Computed values

Ga₂Al₄P₃Sb₃ (space group P4̄m2, #115)
functional: AM05
heat of formation: -0.22 eV/atom

LaPdMnGe₂ (space group I4̄m2, #119), under biaxial strain of +2% in the (110) plane
functional: r2SCAN+rVV10
calculated energy band gap: 0.00 eV

wurtzite InP (space group P63mc)
functional: HSE
calculated energy band gap: 1.45 eV
measured: InP (P63mc): band gap 1.42 eV (nanostructure, 300 K, photoluminescence)

Ca₃At₄I₂ (space group P1̄, #2)
functional: PET-MAD-S 1.6+D3(BJ) (machine-learned potential)
heat of formation: -1.80 eV/atom

Au4Ag2ZnCd (space group I4/mmm)
functional: TM
heat of formation: -0.11 eV/atom

Nb₂WMo (space group P4mm, #99)
functional: GGA-PBEsol
elastic constant C13: 156.3 GPa
elastic constant C33: 378.0 GPa
elastic constant C44: 76.54 GPa
direction-averaged Drude plasma frequency: 7.919 eV
basal-plane Drude plasma energy ħω_p: 8.050 eV
unscreened plasma frequency along c: 7.651 eV

La2Ir2Au (space group Immm)
functional: r²SCAN
cell volume per atom: 22.6 Å3/atom

WCo2Cu (space group I4/mmm), on the lattice of WRh2Cu
functional: HSE
density of states N(E) averaged over approximately E_F ± 0.2 eV: 0.513 states/eV per atom
spin polarisation of the electronic states near the Fermi level: -43.80 %
largest local magnetic moment (spin contribution): 1.948 μB

Rb₂Ag₂SeTe (space group P6̄m2, #187), -3% biaxial strain in (101̄0), no Poisson relaxation
functional: r²SCAN
strain-induced change in total energy: 12.26 meV per atom
mean in-plane stress σ_∥ (positive = tensile): -2.186 GPa

V₂In (space group I4/mmm, #139)
functional: PET-OMat-S (machine-learned potential)
lowest zone-centre optic mode frequency (negative when imaginary): 151.5 cm⁻¹

MgAuPtAl (space group F4̄3m, #216), at the lattice parameters of MgRhPtAl
functional: r²SCAN
resistivity ρ at 300 K: 6.0 μΩ·cm

MgNi₂Ga (space group P4/mmm, #123)
functional: TM
density of states N(E) averaged over approximately E_F ± 0.2 eV: 0.543 states/eV per atom
Fermi-surface average of v_F: 4.648 10⁵ m/s

MgCd5S4TeSe (space group Cm)
functional: SevenNet-0 (machine-learned potential)
bulk modulus K: 46 GPa

TaMoIr₁₀ (space group C2/m, #12)
functional: r²SCAN
cell volume per atom: 14.5 Å3/atom

Mn₄Ru₂Al₃Ga₃ (space group I4/mmm, #139)
functional: PET-OMat-S (machine-learned potential)
cell volume per atom: 13.5 Å3/atom

Au₂CrO₂ (space group P3̄m1, #164)
functional: AM05
spin polarisation of the electronic states near the Fermi level: 87.05 %
largest local magnetic moment (spin contribution): 2.185 μB

VTaGe4 (space group C2/m), at 20 GPa
functional: HSE
remark: without LO-TO splitting
ω_max(Γ): 314 cm⁻¹

Ga4Se3S5 (space group P1), -1.2% biaxial strain in the (001) plane
functional: r²SCAN
lowest zone-centre optic mode frequency (negative when imaginary): 53.34 cm⁻¹
average ε_∞: 6.306
n_avg (long-wavelength limit, mean over directions): 2.511

La₂YNi₂ (space group Cmmm, #65)
functional: MACE-MPA-0 (machine-learned potential)
heat of formation: -0.26 eV/atom

MgY2Cu (space group P4/mmm)
functional: LDA+SOC
density of states N(E) averaged over approximately E_F ± 0.2 eV: 1.030 states/eV per atom
Fermi-surface average of v_F: 2.732 10⁵ m/s

PdPtH₆ (space group R3̄, #148), under biaxial strain of -0.8% in the (101̄0) plane
functional: TM
density of states N(E) averaged over approximately E_F ± 0.2 eV: 0.148 states/eV per atom
strain-induced change in total energy: 0.171 meV per atom
mean in-plane stress σ_∥ (positive = tensile): -0.491 GPa

SrSc₂TiO₆ (space group P3̄m1, #164)
functional: GGA-PBEsol
heat of formation: -3.11 eV/atom

LiBaSb (space group P63/mmc)
functional: r²SCAN
cell volume per atom: 32.1 Å3/atom
measured: volume 31.22 Å³/atom (293 K, diffraction)

BaZnNiGa (space group R3m, #160)
functional: GAM
density of states N(E) averaged over approximately E_F ± 0.2 eV: 0.660 states/eV per atom
Fermi-surface average of v_F: 4.447 10⁵ m/s

Na₂InGaH₄ (space group Amm2, #38)
functional: PET-OMAD-S+D3(BJ) (machine-learned potential)
bulk modulus K: 22 GPa

MgBeSi₂P₄ (space group I4̄, #82)
functional: MS1
effective mass of electrons: 0.37 m0

BaSO3 (space group P21/m)
functional: GGA-PBEsol
remark: without LO-TO splitting
ω_max(Γ): 941 cm⁻¹

MoAlSi (space group Fdd2, #43), at the lattice parameters of TaAlSi
functional: PBEsol+DMFT
largest long-lived d-shell local moment in the paramagnetic state: 0.181 μB
instantaneous d-shell moment (maximum over sites): 1.760 μB
effective mass enhancement: 1.142

CdHgZn₂S₄ (space group R3m, #160)
functional: r²SCAN
lowest zone-centre optic mode frequency (negative when imaginary): 26.42 cm⁻¹

TiTaSb (space group I4/mmm, #139)
functional: HSE03
density of states N(E) averaged over approximately E_F ± 0.2 eV: 0.462 states/eV per atom
modulus of rigidity (Hill average): 42.89 GPa
Hill Young's modulus E_H: 116.8 GPa
elastic constant C11: 160.1 GPa
elastic constant C12: 140.8 GPa
elastic constant C13: 97.15 GPa

LiSrP (space group P6̄m2, #187)
functional: r²SCAN
cell volume per atom: 22.5 Å3/atom

KAg₂Cu₃P₂ (space group R3̄m, #166)
functional: r²SCAN
heat of formation: -0.16 eV/atom